DFT results

Within HLE17, Al4CoMgO8 in F-43m, no. 216 (remark: doubtful) is found to have an effective mass of electrons of 3.80 mₑ. CuFe2Pd9 in P4/mmm, no. 123 was studied in EAM (force field), where its volume per atom equals 14.1 Å³/atom. Within PBEsol, SnCl2F in I4/mmm (at 4 GPa) is found to have a hole eff. mass (directional harmonic avg.) of 0.399 mₑ. Within r²SCAN+D3(BJ), C3H5F5NNb in Pna21, no. 33 is found to have a D_calc of 2.103 g cm⁻³, an average nearest-neighbor distance of 1.410 Å, an a-axis lattice constant of 10.99 Å, a cell length b of 9.364 Å, a lattice parameter c of 7.457 Å and an average distance from the F site to its first coordination shell of 1.877 Å. AlB2-type VB2 in P6/mmm was studied in r²SCAN, where its calculated E_gap equals 0.00 eV. In the lab, it shows a band gap of 0 eV (a metal, no gap). Within PBEsol, Ag2HfSSe2 in C2/m, no. 12 is found to have an onset energy of strong light absorption (abs. coeff. 10/μm) of 1.633 eV, a R at 589 nm of 37.65 %, a refractive index at 589 nm of 3.883, an imaginary refractive index (589 nm) of 1.032, a refractive index at 193 nm of 2.043 and an imaginary refractive index (193 nm) of 1.713. NiSi2 in Fm-3m (+0.75% biaxial strain in the (001) plane) was studied in PBEsol, where its lowest q = 0 optical phonon frequency ν_opt (minus sign if imaginary) equals 305.6 cm⁻¹. Within PET-OMat-S (machine-learned potential), CLu3Tl in Pm-3m, no. 221 is found to have a volume per atom of 21.8 Å³/atom. Within r²SCAN, Mg3Si2Zn4 in P-62m, no. 189 is found to have a heat of formation of -0.06 eV atom⁻¹. calcium disulphide in C2/c, no. 15 was studied in mBJ, where its hole eff. mass (directional harmonic avg.) equals 1.183 mₑ. CsH6MnNa in F-43m, no. 216 was studied in N12-SX, where its effective mass of electrons equals 2.67 mₑ. Within HSE06, Ca8Ni3Pt in Pm, no. 6 (uniaxially strained by -1.6% along [001]) is found to have a density of states within about 0.4 eV of the Fermi energy of 0.472 states/eV per atom. TaTiAl10 in R-3 (-1% biaxial strain in the (11-20) plane) was studied in LDA, where its density of states within about 0.4 eV of the Fermi energy equals 0.450 states/eV per atom. Al2As3B3Sb2 in Imm2, no. 44 (uniaxially strained by +2% along [010]) was studied in PET-OMat-S (machine-learned potential), where its volume per atom equals 19.7 Å³/atom. Within r²SCAN, calcium iridate in P6322, no. 182 (at 6 gigapascals) is found to have a volume per atom of 12.9 Å³/atom. Experimentally, CaIrO3 (Cmcm) at ambient pressure has a volume of 11.31 Å³/atom (293 K, diffraction). BCo4La in P6/mmm, no. 191 (FM ordering) was studied in TASK, where its density of states within about 0.4 eV of the Fermi energy equals 0.862 states/eV per atom, its DOS spin polarization near E_F equals -63.24 % and its max. atomic spin moment m_s equals 1.929 μ_B. hexagonal FeGe in P6/mmm (+1.5% uniaxial strain along [0001]) was studied in PBEsol, where its magnetic moment per atom equals 0.65 Bohr magnetons per atom. In experiments on FeGe (P213), the net moment is 0.5 μB/atom (on a bulk sample). Within PET-OMat-S (machine-learned potential), Ge3Mo5 in I4/mcm, no. 140 (uniaxially strained by -2.25% along [110]) is found to have a volume per atom of 15.1 Å³/atom. Within r²SCAN, CrIn2S2Se2 in Imma, no. 74 (ferromagnetic (110) planes stacked antiferromagnetically) is found to have a volume per atom of 23.6 Å³/atom. tetragonal bismuthyl bromide in P4/nmm, no. 129 was studied in LAK, where its onset energy of strong light absorption (abs. coeff. 10/μm) equals 4.099 eV, its R at 589 nm equals 18.10 %, its refractive index at 589 nm equals 2.481, its imaginary refractive index (589 nm) equals 0.000, its refractive index at 193 nm equals 2.090 and its imaginary refractive index (193 nm) equals 2.122. In the lab, BiOBr (layered BiOBr, P4/nmm) shows a refractive index of 2.2 (nanostructure, at 1550 nm, in the basal plane, spectral ellipsometry). Ba2Rh2Zn in R-3m was studied in PET-OMat-S (machine-learned potential) (remark: without LO-TO splitting), where its ω_max(Γ) equals 200 cm⁻¹. Within r²SCAN, Ge2HfNb3Si2 in Pm, no. 6 is found to have an a-axis lattice constant of 5.107 Å, a cell length b of 3.751 Å, a lattice parameter c of 6.850 Å, a D_calc of 8.335 g cm⁻³, an average nearest-neighbor distance of 2.548 Å and a lattice parameter β (conventional cell) of 90.47 degrees. copper cadmium tin selenide in Ama2, no. 40 was studied in r²SCAN, where its volume per atom equals 24.7 Å³/atom. In the lab, Cu2CdSnSe4 (I-42m) shows a volume of 24.26 Å³/atom (diffraction). Within HSE06, BrPPbSr in R3m, no. 160 is found to have a calculated E_gap of 1.93 eV. Within SevenNet-l3i5 (machine-learned potential), CoNi2Sn in P4/mmm, no. 123 is found to have a heat of formation of -0.10 eV atom⁻¹. ordered Mg0.5Zn0.5S in Pmc21, no. 26 was studied in PBEsol, where its hole eff. mass (directional harmonic avg.) equals 0.553 mₑ. CuRu3Ta8 in P4/mmm, no. 123 was studied in r²SCAN, where its compression modulus equals 238 GPa. Within HSE06, Ni4ScZn in F-43m, no. 216 is found to have a density of states within about 0.2 eV of the Fermi energy of 0.340 states/eV per atom. Within r²SCAN, Au2In6Pd in C2/c, no. 15 is found to have a volume per atom of 23.0 Å³/atom. Within PBEsol, Cu3FeNi4 in P4/mmm, no. 123 is found to have a magnetic moment per atom of 0.47 Bohr magnetons per atom. Within TASK, zinc metagermanate in R-3c, no. 167 (lattice parameters set to ZnSnO3 values) is found to have a calculated E_gap of 1.19 eV. Se2SnTe2Zr in P2/m, no. 10 was studied in HSE06+D3(BJ), where its density of states within about 0.2 eV of the Fermi energy equals 0.220 states/eV per atom.